Calculated properties

| crystal | space group | case | functional | result | expt. |
|---|---|---|---|---|---|
| Ta7Pt intermetallic | I4/mmm | - | EAM (force field) | lowest zone-centre optic mode frequency (negative when imaginary) 84.03 1/cm | - |
| ScZrGa4 intermetallic | F-43m | - | DFT (PBEsol) | lowest zone-centre optic mode frequency (negative when imaginary) 69.64 1/cm; EPC constant λ 0.137; conduction-electron mean free path at room temperature 10.38 nm | - |
| cadmium mercury zinc sulfide (Cd2Hg2ZnS5) | Imm2 | - | AM05+U | CBM effective mass 0.07 m₀ | - |
| B2Al4AsSb5 | P3m1 | - | M06-HF | theoretical bandgap energy 4.76 eV | - |
| GeSe | P3m1 | - | r2SCANh | theoretical min. direct gap 1.586 eV | GeSe (Pnma): smallest direct gap = 1.15 eV (single crystal, room-temperature absorption) |
| Ga5P4Sb | R3m | 1.5 GPa | SG4 | theoretical bandgap energy 0.00 eV | - |
| gold boride (AuB) | P-3m1 | - | DFT (r2SCAN) | (ρλ)_ab 6.911 10⁻¹⁶ Ω m²; ρλ along the c-axis 9.985 10⁻¹⁶ Ω m² | - |
| K2Ag2Cd2SeS3 | P1 | - | DFT (PBEsol) | V/N 26.1 Å3/atom | - |
| iron nickel telluride (FeNi2Te4) | C2/m | 7.5 GPa | DFT (r2SCAN) | maximum first-shell Te–neighbour separation r_max 2.646 Å; dilatation ΔV/V -7.004 % | - |
| barium iron carbide (BaFe2C2) | I4/mmm | under biaxial strain of +1.5% in the (001) plane | hybrid DFT (HSE06) | V/N 14.0 Å3/atom | - |
| titanium tungsten silicide (TiWSi) | P4/nmm | - | PET-OMat-S (machine-learned potential) | V/N 15.9 Å3/atom | - |
| AgAl7 intermetallic | P4/mmm | - | PET-OMAD-S (machine-learned potential) | C44 34.74 GPa; Poisson's ratio from the Hill-averaged bulk and shear moduli 0.330; speed of sound (longitudinal, polycrystalline) 5.783 km/s; polycrystalline shear wave velocity 2.914 km/s; Debye temperature from elastic constants 383.9 K | - |
| SrNb2Cu2 intermetallic | I4/mmm | - | DFT (r2SCAN) | ρ 6.644 g/cm³; cell parameter a 3.931 Å; lattice parameter c 12.96 Å; avg. NN distance at the Cu site (5 neighbors) 2.720 Å | - |
| InGa3As2Sb2 | Pm | - | PET-OMAD-S (machine-learned potential) | incompressibility 53 GPa | - |
| lithium tantalum nitride (LiTaN2) | I-42d | - | hybrid DFT (HSE06) | E_form -1.04 eV atom⁻¹ | - |
| tantalum silicide (TaSi2) | Fddd | - | MACE-MPA-0 (machine-learned potential) | V/N 14.5 Å3/atom | TaSi2 (P6422): volume = 14.47 Å³/atom (diffraction) |
| silver arsenide (Ag3As11) | Cm | - | hybrid DFT (HSE06) | distance from silver to the closest atom in its first coordination shell 2.603 Å; maximum first-shell Ag–neighbour separation r_max 2.751 Å | - |
| La2Co5NiCu4 intermetallic | Cmmm | - | DFT (r2SCAN) | E_form -0.06 eV atom⁻¹ | - |
| S | C2221 | - | BEEF-vdW | lowest zone-centre optic mode frequency (negative when imaginary) 43.16 1/cm | - |
| Mg8In | I4/mmm | - | DFT (r2SCAN) | V/N 22.4 Å3/atom | - |
| Y2Mn2IrRuGe4 | C222 | - | r2SCAN+rVV10 | theoretical bandgap energy 0.00 eV | - |
| InGa4N4Sb | R3m | - | HISS | theoretical bandgap energy 0.00 eV | - |
| TaVPt2Al2 | P-4m2 | - | optB88-vdW | V/N 17.8 Å3/atom | - |
| MgCu2SiS4 | Pmn21 | - | DFT (r2SCAN) | E_form -0.87 eV atom⁻¹ | - |